First-principles data

compound, symmetry, case, method, theoretical electronic band gap [eV], measured
cubic perovskite SrTiO₃, -, +2.25% uniaxial strain along [111], optB88-vdW, 1.75, unstrained SrTiO3 (Pm-3m): band gap = 3.22 eV (ellipsometry)
Mg₂PBr, P3m1, -, HSE06@PBE, 2.62, -
Sn₂SSe, Pmn2₁, at 1.5 GPa, PBE0@PBE, 1.55, -
HfSnS₄, P3̄m1, -0.5% uniaxial strain along [11-20], PBE, 0.92, -